Simulation summary

formula & symmetry & case & measured & functional & calculated band-gap energy [eV] \\
\hline
Ag1 Au6 In3 (010) & #11 & thickness t = 4.6 Å & - & HSE06 hybrid DFT & 0.00 \\
Nb3TeI7 & P3m1 & sheet, 2 layers & - & HSE12s & 0.72 \\
chromium tetraphosphide (CrP4) & - & (001) slab, thickness ≈ 11 Å, Sb substituted for the outermost P & - & DFT (PBEsol) & 0.00 \\
Al1 Ca2 Ga3 Mg10 & #5 & - & - & HSE06 hybrid DFT & 0.00 \\
AgSnSiSe4 & C2 & - & - & TM & 0.00 \\
InNbO4 & P2/c & - & - & r²SCAN+SOC & 3.77 \\
molybdenum diphosphide (MoP2) & #4 & - & MoP2 (orthorhombic Cmc21): band gap 0 eV (metallic, no gap) & HSE06 hybrid DFT & 0.00 \\
FeCoPtNi & I-4m2 & - & - & HSE06 hybrid DFT & 0.00 \\
cobalt monogermanide (CoGe) & #62 & (100) slab, thickness t = 8.0 Å & bulk CoGe (P213): band gap 0 eV (metallic, no gap) & DFT (PBEsol) & 0.00 \\
Al2 In3 P3 Sb2 (11-20) & #160 & thickness t = 4.2 Å & - & HSE06 hybrid DFT & 2.25 \\
Cu1 La1 Ru1 Y1 (110) & #216 & thickness t = 9.8 Å & - & r2SCAN meta-GGA & 0.00 \\
Al2 B6 Mg1 & #191 & - & - & MS-B86bl & 0.00 \\
LiCN4H2O & P-1 & sheet, 2 layers & - & mBEEF & 4.64 \\
Cu2 H1 P1 S4 & #1 & - & - & HSE06 hybrid DFT & 2.45 \\
Mo8 Ta1 W3 (001) & #71 & thickness t = 9.4 Å & - & r2SCAN meta-GGA & 0.00 \\
C1 Hf3 N2 Nb1 (010) & #44 & thickness t = 9.0 Å & - & r²SCAN+SOC & 0.00 \\